Calculated properties

## NaCl-type KBr, uniaxially strained by -3% along [111]
HSE06 hybrid DFT results
calculated E$_g$: 5.5 eV
observed: unstrained KBr (Fm-3m): band gap 7.5 eV

## Ti4AuAsC2 [P-6m2], on the lattice of Ti4AuAsN2
r2SCAN meta-GGA results
calculated E$_g$: 0.0 eV

## Ni2AuZn [I4/mmm], -0.75% biaxial strain in the (001) plane
r2SCAN meta-GGA results
lattice strain perpendicular to the (001) planes: 1.288 %

## Ru$_4$WMo$_5$ [P4/mmm, No. 123]
MS1 results
calculated E$_g$: 0.0 eV

## NpO$_2$F$_2$ [R$\bar{3}$m, No. 166], uniaxially strained by +2% along [11$\bar{2}$0]
rVV10+SOC results
maximum site-projected spin moment: 0.847 μ_B
largest magnitude of the atomic orbital moment μ$_L$: 0.588 μ_B

## CdAl$_5$Fe [Ama2, No. 40]
DFT (PBEsol) results
calculated E$_g$: 0.0 eV

## Bi$_2$CN$_2$O$_2$ [P$\bar{3}$m1, No. 164], -2.4% isotropic strain within the (10$\bar{1}$0) plane
HSE06 hybrid DFT results
calculated minimum direct band gap: 3.277 eV
E(ε) − E(0): 9.501 meV atom⁻¹
mean in-plane normal stress in the tension-positive convention: -3.911 GPa

## BeO [Fm$\bar{3}$m, No. 225]
PET-MAD-S 1.6 (machine-learned potential) results
cell volume per atom: 6 Å3/atom
observed: BeO (P63mc): volume 6.90 Å³/atom (diffraction)